First-principles data

| Formula | Symmetry | System | Functional | Calculated direct band gap [eV] | observed |
|---|---|---|---|---|---|
| BiSbSeTe2 | - | sheet, +1.6% uniaxial strain in its plane, at right angles to a shortest lattice vector | RPBE+D3 | 1.030 | - |
| ordered BiSbTe1.5Se1.5 | - | free-standing 2D crystal, ε_biax = -0.8% in plane | LDA | 0.766 | - |
| cubic TaBiBa2O6 | - | under uniaxial strain of +1.5% in the [001] direction, other dimensions fixed | LDA | 2.556 | TaBiBa2O6 (R-3): band gap = 3.2 eV (film, 40 nm, optical absorption) |
| Lu2O3 | R3m | - | PBEsol | 2.603 | Lu2O3 (cubic, Ia-3): band gap = 5.8 eV |
| orthorhombic ordered PbTi0.5Hf0.5O3 | Pmm2 | -3% (001) biaxial strain, out-of-plane dimension fixed | GLLB-SC | 3.855 | - |
| orthorhombic InB3N4 | Amm2 | - | HSE06 | 0.856 | - |
| rhombohedral ordered Ge0.25Si0.75 | R3m | (0001) plane strained biaxially by +1.5% | HSE06 | 1.361 | - |
| 2H-GaAgO2 | - | - | LDA | 2.051 | GaAgO2 (Pna21): band gap = 2.2 eV (powder) |
| MgCd2S3 | P63mc | - | PBE | 1.594 | - |
| Cs2PbCl3I3 | R3m | - | PBEsol0 | 1.071 | - |
| cubic Sn2LaNaO6 | Fm-3m | under 12 GPa | r²SCAN | 3.376 | - |
| GeSiO4 | C2221 | - | HSE06@PBE | 6.181 | - |